Calculated properties

At the GGA-PBEsol level, monoclinic Mo2TiNbSi4 in No. 6 shows an electron-phonon resistivity at 300 K of 78.5 micro-ohm cm. At the AM05 level, monoclinic BiScKCsTe4 in No. 10 shows a formation energy referenced to the P2/m phases of K2ScBiTe4 and Cs2ScBiTe4 of 1.127 meV atom⁻¹. At the GGA-PBEsol level, hexagonal Al3Mo4 in No. 191 shows a C33 of 452.7 GPa, a C44 of 83.22 GPa, a Hill-averaged Poisson ratio of 0.283, an isotropic aggregate VP of 6.771 km s⁻¹, a polycrystalline shear wave velocity of 3.723 km s⁻¹ and a Debye temperature (elastic) of 504.7 K. At the GGA-PBEsol level, monoclinic TaMg4PN6 in No. 8 (remark: without LO-TO splitting) shows a highest Γ-point phonon frequency of 922 1/cm. At the r²SCAN level, monoclinic In2CuPdAu2 in No. 5 shows a ΔEf of -0.21 eV per atom. According to GGA-PBEsol, Zr2TaRu6In3 in Cmmm has an isotropic aggregate VP of 5.397 km s⁻¹, a polycrystalline shear wave velocity of 2.869 km s⁻¹ and a Debye temperature (elastic) of 376.7 K. According to LAK, monoclinic Zr4Ti2N3 in No. 8 has an electronic density of states near the Fermi level (within about 0.2 eV) of 0.483 states/eV per atom. At the HSE level, hexagonal AgY in No. 194 shows a wavenumber of the lowest-lying optical phonon at the Brillouin zone centre (negative if imaginary) of 89.35 1/cm. According to SevenNet-0 (machine-learned potential), paraelectric barium aluminate has a V/N of 15.4 Å3/atom. Experimentally, it has a volume of 14.82 Å³/atom (diffraction). According to GGA-PBEsol, SrMnRuAs2 in F222 (remark: not the ground state) has an electronic density of states near the Fermi level (within about 0.4 eV) of 0.636 states/eV per atom, a shear modulus (VRH average) of 37.27 GPa, a polycrystalline Young's modulus (Hill) of 97.19 GPa, a highest Γ-point phonon frequency of the simulation cell of 283.1 1/cm, a max. atomic spin moment ms of 2.313 Bohr magnetons and a Hill-averaged Poisson ratio of 0.304. According to r²SCAN, SrAgPdGe2 in I-4m2 has a V/N of 20.6 Å3/atom. According to TM, titanite-type CaSi2O5 has a calculated band gap of 5.11 eV. According to DFT-LDA, Sr3BiO in Pm-3m has an electronic density of states near the Fermi level (within about 0.2 eV) of 0.557 states/eV per atom. According to HLE17, Ta2Nb2Co4SiGe3 in I-42m has a calculated band gap of 0.97 eV. According to PET-OMAD-S (machine-learned potential), rhombohedral BiInS2 in No. 160 has a B0 of 37 GPa. At the DFT-LDA level, Zr3PdCu2Al3 in P-62m shows a calculated band gap of 0.00 eV.